Computed values

r2SCAN predicts that Nb₂CrMn (space group Fm-3m) has a calculated band gap of 0.00 eV.
PET-OMat-S+D3(BJ) (machine-learned potential) predicts that CsKCd2As2 (space group P3m1) (on the lattice of CsKPb2As2) has an elastic tensor component C11 of 62.99 GPa, an elastic tensor component C12 of 34.16 GPa, an elastic tensor component C13 of 4.59 GPa, an elastic tensor component C33 of 22.68 GPa and an elastic tensor component C44 of -11.40 GPa.
TASK gives NaAu₅Zn (space group I-4m2) (lattice parameters set to SrAu₅Zn values) (remark: doubtful: the k-mesh, or the interpolation on it, may be too coarse) a N(E) within ~0.2 eV of E_F of 0.235 states/eV per atom.
PBEsol gives NiAuAl4 (space group P3m1) a formation energy from the elements of -0.23 eV atom⁻¹.
MS2 gives ordered Cd₀.₅Mg₀.₅S₀.₅Te₀.₅ (space group I-4m2) (remark: doubtful: the average over energy may be far from the value at the Fermi level itself, and can even change the other way) a N(E) within ~0.2 eV of E_F of 0.074 states/eV per atom.
r2SCAN gives TiMoRu₂ (space group P4/mmm) (-1.6% biaxial strain parallel to (100)) a mean Fermi velocity ⟨v_F⟩ of 4.411 10⁵ m/s, a total energy per atom referenced to zero strain of 11.58 meV/atom and a mean in-plane stress σ_∥ (positive = tensile) of -7.676 GPa.
rVV10 predicts that C₂H₆Cl₅TaTe (space group Cmc2₁) (remark: without LO-TO splitting) has a highest-frequency Γ mode without LO–TO splitting of 3099 cm-1.
BLYP gives Ag8Ge (space group I4/mmm) (remark: doubtful) a N(E) within ~0.2 eV of E_F of 0.246 states/eV per atom.
LDA predicts that TlSbF6 (space group R-3m) (started as C2/m) has a formation energy from the elements of -2.34 eV atom⁻¹.
SG4 gives YCuPbS₃ (space group P2₁/m) a formation energy from the elements of -1.12 eV atom⁻¹.
optB88-vdW gives CuTi₄Al₅ (space group P4/mmm) (+1.5% shear deformation between [001] and [110]) a N(E) within ~0.2 eV of E_F of 0.735 states/eV per atom.
RPA@r2SCAN predicts that TiTaMo4 (space group F-43m) has a formation energy from the elements of 0.03 eV atom⁻¹.
HSE06 gives IrSb₂ (space group Fm-3m) a calculated band gap of 0.00 eV. When IrSb2 (P21/c) is measured, the band gap is 0.98 eV (polycrystal, from high-temperature transport measurements).
SevenNet-0 (machine-learned potential) gives PtCo₇ (space group P-6m2) a formation energy from the elements of -0.01 eV atom⁻¹.
r2SCAN+D3(BJ) predicts that BaP₂O₄H₄ (space group Ccce) (+1% strain along the [001] axis, no transverse cell relaxation) has an electron effective mass m* of 0.72 m_e.
r2SCAN predicts that Ni2AgCuIn8 (space group P422) has an a of 6.644 Å, a c of 5.334 Å, a D_calc of 8.513 g cm⁻³ and a mean nearest-neighbor separation of 2.697 Å.
HSE12 predicts that Re₃Ir (space group Pm-3m) (+1% biaxial strain parallel to (001)) has a N(E) within ~0.2 eV of E_F of 0.446 states/eV per atom and a mean Fermi velocity ⟨v_F⟩ of 8.874 10⁵ m/s.
PET-OMAD-S (machine-learned potential) gives CdMg3Zn4Se8 (space group P3m1) an isotropic shear modulus μ (Hill approximation) of 18.67 GPa, a Young's modulus E in the Hill approximation of 50.18 GPa, an elastic tensor component C11 of 79.80 GPa, an elastic tensor component C12 of 42.35 GPa, an elastic tensor component C13 of 35.57 GPa and an elastic tensor component C33 of 95.60 GPa.
HSE06+D3 gives SiSSe (space group P21/c) an E_onset (α = 10 μm⁻¹) of 4.379 eV, a reflectance R at λ = 589 nm of 14.79 %, a real part of the complex refractive index at 589 nm of 2.250, an optical extinction coefficient at a wavelength of 589 nm of 0.000, a real part of the complex refractive index at 193 nm of 2.898 and an optical extinction coefficient at a wavelength of 193 nm of 1.081.
PET-OMAD-S (machine-learned potential) predicts that LiHg₂TlTe₄ (space group P1) has an isotropic shear modulus μ (Hill approximation) of 10.42 GPa, a Young's modulus E in the Hill approximation of 27.95 GPa, a highest Γ-point phonon frequency of the simulation cell of 354.0 cm-1, a total-energy difference E − E(ordered I-42m) of 1.277 meV/atom, a Poisson's ratio (Hill) of 0.341 and a longitudinal sound velocity v_l (polycrystalline) of 2.508 km s⁻¹.
PBEsol predicts that WMoO₅ (space group Amm2) (at 2 GPa) has an average volume per atom of 13.0 Å³ per atom.
PET-OMAD-S+D3(BJ) (machine-learned potential) gives C₂H₇N₃O₂ (space group P-1) (at 4 GPa) (remark: without LO-TO splitting) a highest-frequency Γ mode without LO–TO splitting of 3134 cm-1.
GAM predicts that C₈H₇BrO₂ (space group P-1) (at 8 GPa) has an electron effective mass m* of 3.85 m_e.
HSE06 predicts that InMnVF₆ (space group P312) (ε_[11-20] = -3.6%, uniaxial) has a calculated band gap of 3.10 eV.
PBEsol+SOC gives Fe₄CoGa₂ (space group R-3m) a N(E) within ~0.2 eV of E_F of 0.796 states/eV per atom, a highest spin magnetic moment among all atomic sites of 2.154 μ_B and a magnitude of the largest atomic orbital magnetic moment of 0.049 μ_B.
OFR2 gives SrPdSn₃ (space group I4mm) a N(E) within ~0.2 eV of E_F of 0.340 states/eV per atom.
PBE+U gives RbK₂Co₃F₉ (space group P1) an a of 5.923 Å, a b lattice parameter of 5.925 Å and a c of 14.59 Å.
rVV10 predicts that C₁₀H₂F₄O₂Se (space group P-1) has an electron effective mass m* of 1.07 m_e.
PBEsol gives Fe₃Co₄Sn₂ (space group P-3m1) a N(E) within ~0.2 eV of E_F of 0.830 states/eV per atom, a spin polarization P close to the Fermi level of -52.06 % and a highest spin magnetic moment among all atomic sites of 2.892 μ_B.
LDA predicts that ordered AlAs₀.₈Sb₀.₂ (space group I-4) (remark: doubtful: it includes the strain energy of another functional's geometry) has a formation energy from the elements of -0.39 eV atom⁻¹.
HISS+SOC predicts that B2 RuAl (space group Pm-3m) has a calculated band gap of 0.00 eV. In the lab, it shows a band gap of 0 eV (metallic, no gap).
r2SCAN gives CaCrF₆ (space group Fm-3m) a magnetization M of 0.25 μ_B/atom.